Computed values

Cs2SnSb2 (space group Ibam)
functional: PET-OMAD-S (machine-learned potential)
V/N: 45.6 Å³/atom

hexagonal CsMgCl3
functional: DFT-PBEsol
V/N: 27.6 Å³/atom

211 MAX phase V2AlC, ε_biax = -1.5% in the (10-10) plane
functional: PET-OMAD-S (machine-learned potential)
V/N: 11.4 Å³/atom

Sc2AlN3 (space group Immm, orthorhombic), at 2.5 GPa
functional: DFT-HSE06
V/N: 10.3 Å³/atom

Y2BiO2 (space group I4/mmm)
functional: rev-vdW-DF2
V/N: 20.4 Å³/atom

Ca4AuCu (space group I422)
functional: SevenNet-0 (machine-learned potential)
V/N: 29.3 Å³/atom

Ga6P5Sb (space group P3m1, trigonal)
functional: DFT-PBEsol
V/N: 21.4 Å³/atom

β-HgS (space group F-43m, cubic)
functional: optPBE-vdW
V/N: 27.5 Å³/atom
measured: volume 25.05 Å³/atom (diffraction)

LaAgMgIn4 (space group P4/mmm, tetragonal)
functional: r²SCAN+rVV10
V/N: 25.0 Å³/atom

In5P4Sb (space group Cm, monoclinic)
functional: PET-OMAD-S (machine-learned potential)
V/N: 27.0 Å³/atom

wurtzite MgTe, uniaxial [11-20] strain of -1%
functional: DFT-PBEsol
V/N: 33.3 Å³/atom
measured: unstrained MgTe (P63mc): volume 33.00 Å³/atom (diffraction)

SrPbTi2O6 (space group Pmm2, orthorhombic)
functional: DFT-HSE06
V/N: 12.4 Å³/atom

Ga4NP3 (space group R3m)
functional: PET-OMAD-S (machine-learned potential)
V/N: 17.8 Å³/atom

Ca2CdO3 (space group P-3m1, trigonal)
functional: PET-MAD-S 1.6 (machine-learned potential)
V/N: 13.5 Å³/atom

BaIr2Cd (space group R-3m)
functional: DFT-PBEsol
V/N: 25.4 Å³/atom

Ba4SbTe2Cl (space group I4/mmm, tetragonal)
functional: PET-MAD-S 1.6 (machine-learned potential)
V/N: 42.4 Å³/atom